{"compound": "tetragonal Al4NiRh3", "space_group": "P4/mmm", "system": "copper-for-rhodium substitution (14-fold site), substituted fraction x = 1/12", "method": "r2SCAN", "unit-cell edge length a [angstrom]": 2.951, "length of lattice vector c [angstrom]": 11.81, "mean distance between the dopant and its 14 nearest neighbours [angstrom]": 2.737, "ΔV_atom/V_atom [%]": -0.069}
{"compound": "tetragonal SnWV", "space_group": "I4/mmm", "system": "(101)-oriented surface, film thickness 9.4 Å", "method": "PBEsol", "E_surf [J/m2]": 2.25}
{"compound": "orthorhombic BiScO3", "space_group": "Pnma", "system": "(100)-oriented surface, film thickness 5.8 Å", "method": "SOGGA", "E_vac − E_CBM [eV]": 2.90}
{"compound": "MnPd2In", "space_group": "Fm-3m", "experimental value": "ordered moment 4.3 μB (cubic, for Mn, 4.2 K)", "method": "PBEsol", "DOS within ~0.2 eV of EF [states/eV per atom]": 0.474, "avg. Fermi velocity vF [10⁵ m/s]": 6.964, "spin polarization near the Fermi level [%]": -22.04, "maximum local spin moment [μ_B]": 3.955}
{"compound": "Sc5SiTe4", "space_group": "I4/m", "system": "(100) surface, 4.5 Å film", "method": "HSE12s", "vacuum work function [eV]": 3.48}
{"compound": "monoclinic iron(II) tantalate", "space_group": "C2/m", "method": "PBEsol", "Debye temperature from elastic constants [K]": 374.6}
{"compound": "hexagonal Al3PtCo2Zr3", "space_group": "P-62m", "system": "(10-10)-oriented surface, film thickness 18.0 Å", "method": "r2SCAN", "nearest-neighbor distance averaged over all atoms [angstrom]": 2.568, "geometric slab thickness excluding atomic radii [angstrom]": 16.62, "minimum nearest-neighbour distance [angstrom]": 2.463}
{"compound": "benitoite-type BaSi4O9", "system": "lead-for-silicon substitution (4-fold site), substituted fraction x = 1/8", "method": "HISS", "calculated largest eigenvalue gap in the neighborhood of the Fermi level [eV]": 4.935, "calculated HOMO-LUMO gap [eV]": 4.935}
{"compound": "LaPd8In2", "space_group": "P-1", "system": "(010) surface, 18.5 Å film", "method": "PBEsol", "calculated energy band gap [eV]": 0.00}
{"compound": "hexagonal TiPo", "space_group": "P63/mmc", "experimental value": "a = 3.992, c = 6.569 Å", "method": "r2SCAN", "unit-cell edge length a [angstrom]": 3.824, "length of lattice vector c [angstrom]": 7.446, "mass density [g/cm3]": 9.047, "nearest-neighbor distance averaged over all atoms [angstrom]": 2.888, "minimum nearest-neighbour distance [angstrom]": 2.888}
{"compound": "NbNiSn", "space_group": "F-43m", "system": "(110) surface, 10.5 Å film", "method": "mBEEF", "vacuum work function [eV]": 4.65}
{"compound": "monoclinic Bi4Te3SeS2", "space_group": "Cm", "method": "r²SCAN+D3(BJ)", "hole conductivity effective mass (directional harmonic mean) [m0]": 0.215, "enthalpy of mixing ΔH_mix from the C2/m end members Bi2Te2S and Bi2Se2S [meV atom⁻¹]": 3.439}
{"compound": "Y6Ru5Ag", "space_group": "Immm", "method": "PBEsol", "formation energy from the elements [eV per atom]": -0.28}
{"compound": "SrFeN2", "space_group": "P21/c", "system": "(010) surface, 15.3 Å film", "method": "PET-OMat-S (machine-learned potential)", "E_surf [J/m2]": 0.98}
{"compound": "monoclinic Zn2Cd3TeSe4", "space_group": "Cm", "method": "r2SCAN", "compression modulus [GPa]": 53}
{"compound": "cubic Sn7Ru3", "space_group": "Im-3m", "system": "osmium-for-ruthenium substitution, substituted fraction x = 1/12", "method": "PBEsol", "energy of substitution [eV]": 0.77}
{"compound": "monoclinic Ga4In6AsP5Sb4", "space_group": "C2", "method": "r2SCAN", "remark": "doubtful: the gap is so narrow that the bands may be inverted", "electron band mass [m0]": 0.03}
{"compound": "tetragonal RbCl2", "space_group": "I4/mmm", "system": "(100)-oriented surface, film thickness 4.5 Å", "method": "TASK", "E_vac − E_CBM [eV]": 3.28}
{"compound": "trigonal Zn6RuCa2", "space_group": "P-3m1", "system": "(0001)-oriented surface, film thickness 5.8 Å", "method": "PBEsol", "E_surf [J/m2]": 0.96}
{"compound": "orthorhombic Ba5SbP2", "space_group": "Fmmm", "system": "neutral barium vacancy (4-fold site), 32-atom supercell", "method": "HSEsol", "DOS within ~0.4 eV of EF [states/eV per atom]": 0.325}
{"compound": "rhombohedral Bi6AuPd3Sb2", "space_group": "R-3", "system": "(0001)-oriented surface, film thickness 4.0 Å", "method": "PBEsol", "remark": "doubtful: the cells may differ in a second way, such as a distortion that only some of them made, so their differences needn't come from the stated change", "DOS within ~0.2 eV of EF [states/eV per atom]": 0.465}
{"compound": "CoPt2", "space_group": "P-62m", "system": "(10-10) surface, 18.9 Å film", "method": "r2SCAN", "total magnetic moment per atom [μB/atom]": 0.97}
{"compound": "tetragonal MgCa2Ba", "space_group": "P4/mmm", "method": "r2SCAN", "unit-cell edge length a [angstrom]": 3.993, "length of lattice vector c [angstrom]": 10.63}
{"compound": "rhombohedral nickel trifluoride", "space_group": "R-3", "system": "(11-20)-oriented surface, film thickness 7.2 Å", "method": "PBEsol", "vacuum work function [eV]": 8.29}
{"compound": "monoclinic SnW3S4Se4", "space_group": "Pm", "system": "neutral antisite tin on the tungsten sublattice (next to 1 S and 5 Se), 24-atom supercell", "method": "r²SCAN+rVV10", "average outward relaxation of the first-neighbor shell around the defect [angstrom]": 0.112, "largest displacement of a host atom [angstrom]": 0.162}
{"compound": "orthorhombic Al2NiCo5Nb4", "space_group": "Amm2", "method": "PBEsol", "remark": "doubtful: the cell and its end members may not have kept one structure", "enthalpy of mixing ΔH_mix from the P63/mmc end members Nb2Co3Al and Nb2Ni3Al [meV atom⁻¹]": -2.903}
{"compound": "orthorhombic CoW2Mo3Ta6", "space_group": "Immm", "method": "EAM (force field)", "mean atomic volume [A^3/atom]": 16.5}
{"compound": "Co8Li3ZnGe4", "space_group": "I4/mmm", "method": "PBEsol+DMFT", "largest long-lived d-shell local moment in the paramagnetic state [μ_B]": 0.139, "largest instantaneous d-shell moment m_inst [μ_B]": 1.364, "QP mass enhancement": 1.478}
{"compound": "Tl2HgSiSe4", "space_group": "I-42m", "method": "r2SCAN", "mean atomic volume [A^3/atom]": 27.7}
{"compound": "orthorhombic Au2K4PSb", "space_group": "Amm2", "method": "r2SCAN", "calculated energy band gap [eV]": 1.21}
{"compound": "tetragonal NiCoMo2", "space_group": "I4/mmm", "system": "neutral cobalt vacancy, 32-atom supercell", "method": "r2SCAN", "DOS within ~0.4 eV of EF [states/eV per atom]": 0.734, "spin polarization near the Fermi level [%]": 16.97, "total spin magnetic moment of the cell [μ_B]": 6.534, "maximum local spin moment [μ_B]": 1.345}
{"compound": "hexagonal diiron silicide", "space_group": "P-62m", "system": "(10-10)-oriented surface, film thickness 22.2 Å", "method": "r2SCAN", "calculated energy band gap [eV]": 0.00}